Calculated properties

Q: What does HSE06 give for monoclinic (HF)2(NF3) [Cm]?
A: The computed minimum direct band gap is 9.23 eV.

Experimentally, SbSI (Pnma) has a smallest direct gap of 1.88 eV (paraelectric, along c, 298 K, E parallel to c, absorption edge) and a density of 5.33 g/cm³ (308 K, X-ray).
Task: estimate the HSE06+D3 result for orthorhombic antimony sulfide iodide [Pnma].
Answer: computed minimum direct band gap 2.32 eV and crystallographic density D_x 5.59 g/cm^3

Task: estimate the HSE06 result for monoclinic RbAs2F7 [C2].
Answer: computed minimum direct band gap 6.70 eV

Q: What does HSE06 give for monoclinic Y3ONSe2 [C2/m]?
A: The computed minimum direct band gap is 3.04 eV.

Q: What does HSE06 give for rhombohedral BaHgO2 [R-3m]?
A: The computed minimum direct band gap is 4.03 eV, the computed E_g (with SOC) is 3.96 eV, the crystallographic density D_x is 6.42 g/cm^3 and the ΔE vs. competing phases is -226 meV/atom.

Task: estimate the r2SCAN result for LiCuZnS2 [P3m1].
Answer: computed minimum direct band gap 0.94 eV

Q: What does HSE06 give for rhombohedral Ba2CuO2Br [R-3m]?
A: The computed minimum direct band gap is 3.86 eV.

Task: estimate the HSE06 result for spinel Lu2CdSe4.
Answer: computed minimum direct band gap 1.51 eV

Q: What does r2SCAN give for monoclinic BaGa2Ge2O8 [C2/c]?
A: The computed minimum direct band gap is 4.13 eV.

Q: What does HSE06 give for rhombohedral RbIrS2 [R3m]?
A: The computed minimum direct band gap is 2.45 eV.

Q: What does HSE06 give for monoclinic magnesium chlorite [C2/c]?
A: The computed minimum direct band gap is 4.06 eV.

When KBiSe2 (alloy, Fm-3m) is measured, the band gap is 0.84 eV (diffuse reflectance).
Q: What does HSE06 give for orthorhombic KBiSe2 [Fdd2]?
A: The computed minimum direct band gap is 2.23 eV.

Task: estimate the HSE06 result for rhombohedral Pb2ZnTeO6 [R-3].
Answer: computed minimum direct band gap 3.50 eV and computed E_g (with SOC) 2.80 eV

Q: What does r2SCAN give for tetragonal InTiNbO6 [P42nm]?
A: The computed minimum direct band gap is 2.54 eV.

Q: What does HSE06 give for monoclinic LaO(IO3) [Cc]?
A: The computed minimum direct band gap is 3.55 eV and the computed E_g (with SOC) is 3.25 eV.

Task: estimate the HSE06 result for hexagonal Ba2NiTiO5 [P63/mmc].
Answer: computed minimum direct band gap 1.96 eV

Q: What does r2SCAN give for Sm3SbO7 [Cmcm] (remark: 4f levels left out)?
A: The computed minimum direct band gap is 4.05 eV.

Q: What does HSE06 give for orthorhombic Rb2ScInO4 [Pmma]?
A: The computed minimum direct band gap is 4.49 eV.

Q: What does HSE06 give for monoclinic Sr2SiSeS3 [P21]?
A: The computed minimum direct band gap is 4.16 eV.

Q: What does HSE06 give for orthorhombic SiPCl [Pca21]?
A: The computed minimum direct band gap is 3.85 eV.

Measurements on AgI (P63mc) find a band gap of 2.8 eV.
Task: estimate the HSE06 result for hexagonal silver(I) iodide [P63/mmc].
Answer: computed minimum direct band gap 2.11 eV

Q: What does HSE06 give for SrO2 [I4/mmm]?
A: The computed minimum direct band gap is 4.67 eV.

Task: estimate the HSE06 result for orthorhombic silver dicyanamide [Cmcm].
Answer: computed minimum direct band gap 4.17 eV

Q: What does HSE06 give for tetragonal AgPbOBr [P4/nmm]?
A: The computed minimum direct band gap is 1.19 eV.